Calculated properties

* ordered Sn0.75Ge0.25O (space group Cm, no. 8): rVV10 volume 17.9 Å³/atom
* MgCd2ZnTe4 (space group Cm), +1% biaxial strain in the (001) plane: DFT (PBE) volume 34.5 Å³/atom
* NaCl-type scandium arsenide: DFT (PBE) volume 20.7 Å³/atom; vs experiment: volume = 20.39 Å³/atom (diffraction)
* vysotskite (PdS) (space group P42/m), at 6 GPa: MACE-MPA-0 (machine-learned potential) volume 17.2 Å³/atom; vs experiment: PdS (P42/m) at ambient pressure: volume = 17.08 Å³/atom (diffraction)